Sc2AlN3 [R3]; PBEsol (remark: doubtful); theoretical bandgap 1.28 eV
Ta2NbVO10 [Pm]; HSE06; theoretical bandgap 2.78 eV
Hf2ZrN2 [R-3m], -2.4% biaxial strain in the (10-10) plane; PBEsol; theoretical bandgap 0.00 eV
Mg2AsI [R3m]; HSE06; theoretical bandgap 1.41 eV
rock salt scandium monophosphide [Fm-3m], at 8 GPa; PBE; theoretical bandgap 0.00 eV; vs experiment: ScP (Fm-3m) at ambient pressure: band gap 1.1 eV (p to d gap)
ordered In0.5Al0.5P [P-4m2], +2.4% uniaxial strain along [001], other dimensions held; GW (G0W0 from PBE); theoretical bandgap 2.20 eV; vs experiment: In0.5Al0.5P (zincblende random alloy, F-43m): smallest direct gap 2.6 eV (film, low-temperature optical absorption)
Ga7AlP2As6 [R3], -1.2% biaxial strain in the (0001) plane; PBE+D3(BJ); theoretical bandgap 0.00 eV
mercury gallium sulfide [I-4], on the lattice of HgGa2Se4; GW (G0W0 from PBE); theoretical bandgap 2.14 eV; vs experiment: unstrained HgGa2S4 (I-4): band gap 2.84 eV
wurtzite MgSe [P63mc]; PBE+D3(BJ); theoretical bandgap 2.75 eV; vs experiment: MgSe (zinc blende, F-43m): band gap 4.05 eV (300 K)
Cs2CaV4O12 [P4/mmm]; PBE+U; theoretical bandgap 2.62 eV
wurtzite GaN [P63mc]; GW (G0W0 from PBE); theoretical bandgap 2.60 eV; vs experiment: band gap 3.42 eV (wurtzite, 300 K)
Nb2HfSi6 [C222], on the lattice of Nb2VSi6; PBEsol; theoretical bandgap 0.00 eV
ordered InSe0.5S0.5 [P-6m2]; GW (G0W0 from PBE); theoretical bandgap 1.14 eV
YGa2BN4 [Pm]; RPBE; theoretical bandgap 1.07 eV
CaSe2 [I4/mmm]; LDA (remark: doubtful: the gap is so narrow that the bands may be crossed or inverted); theoretical bandgap 0.14 eV
MgZn6O7 [Cm]; PBE0@PBE; theoretical bandgap 3.34 eV
Cs2PdF6 [Fm-3m]; PBEsol; theoretical bandgap 2.24 eV
FeCuSi2 [Pmn2_1], at 6 GPa; PBEsol; theoretical bandgap 0.00 eV
M-type LuTaO4 [C2/c]; PBE0@PBE; theoretical bandgap 6.64 eV
IrRhPd2 [C2/m], -2% uniaxial strain along [001]; LDA; theoretical bandgap 0.00 eV
ScN [P63mc], on the lattice of GaN; PBE; theoretical bandgap 2.78 eV; vs experiment: unstrained ScN (Fm-3m): band gap 0.9 eV
SiCO4 [Cmmm], at 15 GPa; HSE06@PBE; theoretical bandgap 4.12 eV
ordered GeS0.25Se0.75 [Pm]; GW (G0W0 from PBE); theoretical bandgap 1.05 eV; vs experiment: GeS0.25Se0.75 (alloy, Pnma): band gap 1.27 eV (nanostructure, diffuse reflectance)
ordered Sn0.5Si0.5O2 [P6_3mc], on the lattice of SiGeO4; PBE0@PBE; theoretical bandgap 6.92 eV
ordered Ga0.75Al0.25P0.5As0.5 [Pm], -1.6% biaxial strain in the (001) plane; LDA; theoretical bandgap 1.06 eV
GeSi2 [I-4m2], +2% uniaxial strain along [001], other dimensions held; PBE; theoretical bandgap 0.52 eV
ordered In0.5GaAl0.5O3 [Cm]; PBE; theoretical bandgap 2.09 eV
Ga2TeSe [R3m]; PBE+D2; theoretical bandgap 0.28 eV; vs experiment: GaTe0.5Se0.5 (alloy, monoclinic, C2/m): band gap 1.8 eV (nanostructure, photoluminescence)
NiCu3 [Cmmm]; PBEsol; theoretical bandgap 0.00 eV; vs experiment: Cu0.75Ni0.25 (alloy, Fm-3m): band gap 0 eV (metallic, no gap)
BaPbTi2O6 [P4/mmm], -2.25% biaxial strain in the (001) plane, other dimensions held; LAK; theoretical bandgap 2.38 eV
HfZr2SnS8 [Cm]; r²SCAN+D3(BJ); theoretical bandgap 0.99 eV
ordered WS0.25Se1.75 [P3m1]; HSE06@PBE; theoretical bandgap 1.15 eV